Simulation summary

[r2SCAN+rVV10] Tl2ThCl6 in P-3m1, No. 164: highest zone-centre vibrational wavenumber excluding the longitudinal-optical (LO) shift = 316 1/cm
[DFT-r2SCAN] Ti2CN in R-3m, No. 166: highest zone-centre vibrational wavenumber excluding the longitudinal-optical (LO) shift = 711 1/cm
[r2SCAN+rVV10] cesium silver indium chloride double perovskite in Fm-3m, No. 225: highest zone-centre vibrational wavenumber excluding the longitudinal-optical (LO) shift = 293 1/cm, position of the strongest Raman peak between 120 and 400 cm⁻¹ = 293 1/cm, Raman efficiency of the most intense line between 120 and 400 cm⁻¹ = 1653.2 10⁻⁹ per cm and steradian, Raman efficiency summed over all non-longitudinal modes between 120 and 400 cm⁻¹ = 1692.2 10⁻⁹ per cm and steradian, fraction of the full spectrum's integrated Raman intensity due to the strongest line from 120 to 400 cm⁻¹ = 98 %; vs lab value: highest zone-centre phonon 298 cm⁻¹ (powder, Raman spectroscopy)
[DFT-r2SCAN] Y3Pd8Sb4 in Fm-3m, No. 225: highest zone-centre vibrational wavenumber excluding the longitudinal-optical (LO) shift = 197 1/cm, min. optical phonon freq. = 48 1/cm, frequency of Y vibrating in phase with its periodic images = 135 1/cm